First-principles data

Formula  Space group  Case  Functional  Remark  Result  expt.
MoCoCu2  Amm2  +1% uniaxial strain along [100]  SevenNet-0 (machine-learned potential)  -  energy relative to the unstrained cell 0.751 meV/atom; uniaxial stress, positive in tension 1.898 GPa  -
zinc blende cadmium(II) sulfide  -  -  PBE+D3  without LO-TO splitting  top optical phonon 233 cm-1  CdS (F-43m): highest zone-centre phonon 246 cm⁻¹ (film, 4.1 nm, 100 K, in situ resonant Raman)
β-TaNO  P21/c  +1.5% uniaxial strain along [100]  LDA  -  longest distance from O to its first shell of neighbours 2.128 Å; mean transverse strain -0.394 %  -
SnSiO4  Pc  under biaxial strain of +1.5% in the (001) plane  PET-OMAD-S (machine-learned potential)  -  energy relative to the unstrained cell 0.635 meV/atom; mean in-plane stress, positive in tension 0.399 GPa  -